DFT results

Ni4 Sb12 Sn1 (Im-3); r2SCAN meta-GGA; ΔEf: -0.06 eV/atom
Bi2 O10 Se3 (C2/c), (31-1) face; r2SCAN meta-GGA; specific surface energy: 0.31 J m-2
Bi2 Fe1 O6 (C2/c), transition: Néel; HSE06 fit to orders; mean-field T_N from exchange constants fitted to magnetic orderings in HSE06: 38 K; Curie-Weiss temperature from HSE06 energy mapping: -27 K; magnon bandwidth W from a fit to HSE06 energies of magnetic configurations: 11 meV; magnon velocity from HSE06 energy mapping: 4.9 km s⁻¹
Si4 Ti5 (P4_12_12), (210) face; r2SCAN meta-GGA; electron work function: 4.06 eV
Co1 Nb4 Si1 (P4/mcc); GGA-PBEsol; shear modulus G: 106 GPa; Young's modulus: 270 GPa
K2 Mn1 O8 Sn3 (R3m); HSE06 hybrid DFT; magnetic moment per atom: 0.00 Bohr magnetons per atom
Ni5 Zn3 (Cmmm); r2SCAN meta-GGA; volume: 11.3 Å3/atom
B4 Co5 Mg2 (Fmmm); r2SCAN meta-GGA; volume: 10.2 Å3/atom
fluorite-type CoSi2 (Fm-3m); the RPA on formation and cohesion (on r2SCAN's orbitals) (remark: from ferromagnetic hcp Co); compound formation energy from RPA total energies: -0.319 eV/atom; vs experiment: formation enthalpy -23.6 kcal/mol (CaF2 type, 298 K)
Ba1 Bi1 K1 O4 (I4mm); AFQMC on the volume (against r2SCAN); auxiliary-field quantum Monte Carlo correction to the volume: -0.8 %
Na2 P2 S6 (P2_1/m); r2SCAN meta-GGA; ΔEf: -0.70 eV/atom
Co2 Ga1 La1 (Pmma); GGA-PBEsol (remark: the magnetic order is undecided); magnetic moment per atom: 0.35 Bohr magnetons per atom
Ca3 Na6 O12 U2 (C2), (100) face; r2SCAN meta-GGA; specific surface energy: 1.25 J m-2
diamond (carbon); HSE06 hybrid DFT; calculated energy gap: 5.31 eV; vs experiment: band gap 5.5 eV (diamond, 300 K)
Mn5CrO8 (C2/m); r2SCAN+U; shear modulus G: 53 GPa; Young's modulus: 143 GPa
Gd1 Pd1 Zn2 (Cmcm), (001) face; r2SCAN meta-GGA; specific surface energy: 1.25 J m-2
Ga4 Sb2 Sn1 Te1 (I-42m); AMSET (on r2SCAN's bands); electron mobility (μe) of the cell's absorber: 50054.7 cm²/(V s); hole drift mobility in the PV cell: 448.2 cm²/(V s)
NiAs-type iron monoantimonide; PBEsol+DMFT at 600 K with a fixed double counting, paramagnetic; DMFT bandgap Eg in the PM phase: 0.0 eV; mass renormalisation factor within DMFT: 2.68; coefficient of the T-linear electronic heat capacity per formula unit in DMFT: 19.1 mJ/(mol K²); largest single-axis instantaneous local moment from dynamical mean-field theory: 2.09 μB; DMFT local moment m_loc on long timescales: 1.28 μB
elemental ruthenium; r2SCAN meta-GGA; ΔEf: 0.00 eV/atom
Cu2 Ga1 Ni3 (P4/mmm); r2SCAN meta-GGA; shear modulus G: 58 GPa; Young's modulus: 158 GPa
Se1 Si1 Y2 (Cmcm); r2SCAN+rVV10; magnetic moment per atom: 0.00 Bohr magnetons per atom
Ca6 Co3 O12 Ru1 (R32); the RPA on the spins' coupling (on r2SCAN+U's orbitals); RPA ferromagnetic stabilization energy: -6 meV per magnetic atom
Al2 B2 Co1 Fe2 (Cmmm); r2SCAN meta-GGA (remark: the magnetic order is undecided); maximum atomic magnetic moment μ_max: 1.82 μB; magnetisation μ0M: 0.00 T; magnitude of the spin polarization at the Fermi level: 0.00 %; ferromagnetic stabilization energy relative to the lowest competing magnetic order: -1 meV per magnetic atom
As1 Li1 O4 Rb2 (Cmc2_1); diffusion Monte Carlo on cohesion (with LDA's fixed nodes); E_coh (DMC): 4.17 eV/atom
Al1 Be1 Na3 O8 Si2 (P2_12_12); r2SCAN meta-GGA; calculated energy gap: 5.08 eV
MnP-type platinum monosilicide, compare: elements; RPBE; volume V from the Hammer–Hansen–Nørskov functional (RPBE): 15.62 Å3/atom; formation energy computed using the RPBE functional: -0.644 eV/atom; vs experiment: volume 14.95 Å³/atom (diffraction), formation enthalpy -120 kJ/mol (298.15 K)
BaCaCoN2 (C2/m), (11-1) surface; r2SCAN meta-GGA; specific surface energy: 0.65 J m-2
Co3GaSn2 (P6/mmm); r2SCAN meta-GGA; maximum atomic magnetic moment μ_max: 1.18 μB; magnetisation μ0M: 0.00 T; magnitude of the spin polarization at the Fermi level: 0.00 %; ferromagnetic stabilization energy relative to the lowest competing magnetic order: -28 meV per magnetic atom
Al1 As3 Ca3 (Pnma); HSE06 hybrid DFT; calculated energy gap: 1.35 eV
beta-sodium disulphide, (10-11) face; r2SCAN+rVV10; specific surface energy: 0.50 J m-2
AlB2-type manganese diboride (P6/mmm), double counting: fixed, bands: pbesol, kelvin: 600; PBEsol+DMFT at 600 K with a fixed double counting; magnetic-ion contribution to the states at the poorer edge of the DMFT gap (0 if there is no gap or a wide band sets it): 0.00 %
Ba1 P3 Pt2 (P2_1/c); HSE06 hybrid DFT; calculated energy gap: 0.47 eV